DFT results

PBEsol+DMFT gives Fe₆InGe [P4/mmm] a largest local d moment surviving at long times in the paramagnet of 2.094 μ_B and an instantaneous d-shell moment (maximum over sites) of 2.478 μ_B.

DFT (PBEsol) gives ZrRu₇ [Fm3̄m] a Poisson's ratio (Voigt–Reuss–Hill average) of 0.279, a longitudinal sound speed in the polycrystalline material of 6.502 km s⁻¹, a polycrystalline transverse sound velocity of 3.597 km s⁻¹ and a Debye temperature from elastic constants of 493.9 K.

r2SCAN meta-GGA gives Hf₃Co₄Ge₄ [Immm] a length of lattice vector a of 3.793 Å, a b lattice parameter of 6.575 Å, a c-axis lattice parameter of 12.78 Å, a ρ of 11.06 g/cc and a mean nearest-neighbour distance of 2.463 Å.

HSE06 hybrid DFT predicts that SrCF [C2/m] (-3% biaxial strain in the (001) plane) has a calculated electronic band gap of 5.16 eV.

DFT (PBEsol) predicts that La₂NiCuSi₄ [Amm2] (+2.4% biaxial strain in the (001) plane) has an electronic density of states near the Fermi level (within about 0.2 eV) of 0.305 states/eV per atom, a strain-induced change in total energy of 10.85 meV/atom and a mean in-plane stress (negative in compression) of 3.968 GPa.

HSE06 hybrid DFT predicts that K2ZrTiO6 [Cm] (+1.6% uniaxial strain along [100]) (remark: doubtful) has an orientationally averaged effective hole mass (harmonic average) of 4.744 m_e.

DFT (PBEsol) predicts that In₃Ga₂Sb₅ [I4̄m2] has a single-crystal elastic constant C44 of 30.32 GPa, a Poisson's ratio (Voigt–Reuss–Hill average) of 0.281, a theoretical Vickers hardness (Hv, empirical model) of 3.535 GPa, a longitudinal sound speed in the polycrystalline material of 3.692 km s⁻¹, a polycrystalline transverse sound velocity of 2.037 km s⁻¹ and a Debye temperature from elastic constants of 212.5 K.

DFT (PBEsol) predicts that Pb₄Sn₃S₆Se [Cm] has a minimum first-shell coordination distance d_min of Sn of 2.776 Å and a distance from Sn to its farthest first-shell neighbor of 3.034 Å.

SevenNet-0 (machine-learned potential) gives Nb₂AlC MAX phase a single-crystal elastic constant C44 of 50.75 GPa, a Poisson's ratio (Voigt–Reuss–Hill average) of 0.359, a longitudinal sound speed in the polycrystalline material of 5.949 km s⁻¹, a polycrystalline transverse sound velocity of 2.787 km s⁻¹ and a Debye temperature from elastic constants of 380.4 K. In the lab, it shows a Poisson's ratio of 0.21 (polycrystal, ultrasonic speeds of sound), a longitudinal speed of sound of 7.125 km/s (polycrystal, ultrasonic speeds of sound), a transverse speed of sound of 4306 m/s, or 4.306 km/s (211 MAX phase) and a Debye temperature of 540 K (polycrystal, calorimetric, low-temperature heat capacity).

r2SCAN meta-GGA predicts that BaZnGeS₄ [P2₁/m] has a volume of 25.1 A^3/atom.

r2SCAN+D3(BJ) gives tetragonal strontium tin oxide [I4/mcm] (remark: doubtful) an orientationally averaged effective hole mass (harmonic average) of 1.783 m_e.

mBEEF predicts that VCd [P2₁/m] has a spin polarization around the Fermi energy of -8.42 % and a highest spin moment of any atom of 0.350 μ_B.

r2SCAN meta-GGA predicts that MgAgP [P4/nmm] has a ρ of 5.114 g/cc, a mean nearest-neighbour distance of 2.617 Å, a length of lattice vector a of 3.959 Å, a c-axis lattice parameter of 6.759 Å and an average Ag-site bond length (12 nearest neighbors) of 2.859 Å.

DFT (PBEsol) predicts that Ag₂Zn₃In₃ [R32] (remark: doubtful) has an electronic density of states near the Fermi level (within about 0.2 eV) of 0.207 states/eV per atom.

r2SCAN+D3(BJ) predicts that mercury(I) azide (HgN₃) [P2₁/c] (at 2 GPa) has a volume of 15.1 A^3/atom.

rev-vdW-DF2 predicts that Zn₃SiS₂F₆ [P3̄m1] has a volume of 16.1 A^3/atom.

r2SCAN meta-GGA gives SnHgS₂ [P3m1] (at 2 GPa) an electron effective mass m* of 0.38 m_e.

SevenNet-l3i5 (machine-learned potential) gives In₂GeO [I4̄2d] a lowest zone-center optical phonon frequency (negative if imaginary) of 50.75 1/cm.

HSE06 hybrid DFT gives Fe₆PtPdMn₂ [P4mm] a net magnetic moment μ of 2.75 μB per atom.

HSE06 hybrid DFT predicts that Ba₇Al₃O₂ [Cmmm] has an E_f of -0.92 eV atom⁻¹.

r2SCAN meta-GGA gives Fe₃Co₄Ga [P4/mmm] an electronic density of states near the Fermi level (within about 0.2 eV) of 0.180 states/eV per atom, a spin polarization around the Fermi energy of 61.33 % and a highest spin moment of any atom of 3.039 μ_B.

r2SCAN meta-GGA gives SrSc₂InGe [I4mm] a volume of 26.8 A^3/atom.

HSE06 hybrid DFT gives Ti3Si5Ge [C2] (-2.25% uniaxial strain along [100]) a calculated electronic band gap of 0.00 eV.

HSEsol+SOC gives elemental bismuth-IV a calculated electronic band gap of 0.00 eV. Experiment gives Bi (phase not stated) a band gap of 0.8 eV (monolayer, planar honeycomb bonded to SiC(0001), topologically nontrivial gap).